Simulation summary

HSE06 predicts that CuBiTe₃ (space group #36) has a calculated E_g of 0.72 eV.

PBEsol predicts that the (100) facet of SrMg₂Ir₂ (space group #139) (6.5 Å thick layer) has a calculated E_g of 0.00 eV.

HSE12s gives MoWRh6Al4 (space group I4/mmm) a calculated E_g of 0.00 eV.

HISS predicts that the (110) surface of SrGa2Al (space group Pnma) (9.1 Å film) has a calculated E_g of 0.00 eV.

HSE06 gives Pd6TeS5 (space group R32) a calculated E_g of 0.00 eV.

HSE12 gives the (001) surface of CrSbS3 (space group Pnma) (12.5 Å film) a calculated E_g of 2.02 eV. Measurements on bulk CrSbS3 (Pnma) find a band gap of 0.9 eV (resistivity against temperature).

HSE03 predicts that the (101) surface of Ti3Sb (space group I4/mcm) (9.3 Å film) has a calculated E_g of 0.00 eV. Experiment gives bulk Ti3Sb (A15, Pm-3n) a band gap of 0 eV (a metal, no gap).

HSE12s predicts that BeZnS₂ (space group #31) has a calculated E_g of 3.92 eV.

PBEsol gives the (001) facet of Pd₂Ni (space group #139) (10.9 Å thick layer) a calculated E_g of 0.00 eV.

LDA predicts that the (0001) facet of Sc₄Pd₂Al (space group #166) (14.7 Å thick layer) has a calculated E_g of 0.00 eV.

r²SCAN gives the (001) facet of Bi₂O₂Se (space group #15) (11.5 Å thick layer) a calculated E_g of 2.05 eV.

HSE06 gives ZnGa₂S₂Te₂ (space group #1) a calculated E_g of 2.27 eV.

HSE06 gives the (101̄0) facet of Bi₂AsSe (space group #166) (10.6 Å thick layer) a calculated E_g of 0.00 eV.

HSE06 gives Y₈C₃N (space group #166) a calculated E_g of 0.00 eV.

SCAN gives the (101) facet of tetragonal rutile SnO₂ (8.0 Å thick layer) a calculated E_g of 1.13 eV. When bulk SnO2 (P42/mnm) is measured, the band gap is 3.6 eV (bulk).

HSE06 gives SrCa₃SiGe (space group #6) a calculated E_g of 0.84 eV.

r²SCAN gives Nb₂SbO₇F (space group #65) a calculated E_g of 2.05 eV.

HISS gives the (110) surface of Y2PdAg (space group P4/mmm) (19.8 Å film) a calculated E_g of 0.00 eV.

PBEsol gives SrZn₂F₆ (space group #162) a calculated E_g of 4.60 eV.

r²SCAN predicts that Co₂LiGe (space group #123) has a calculated E_g of 0.00 eV.

rVV10 predicts that SnTiNb2S8 (space group C2) has a calculated E_g of 0.00 eV.

HISS predicts that the (100) facet of CuMnBiSe₃ (space group #11) (15.1 Å thick layer) (remark: not the ground state) has a calculated E_g of 0.93 eV.

HSE06 gives MgPb₃S₄ (space group #166) a calculated E_g of 0.84 eV.

PBEsol gives a (110) thin film of WCu₄Al₃ (t ≈ 8 Å, outermost Al atoms replaced with Ir) a calculated E_g of 0.00 eV.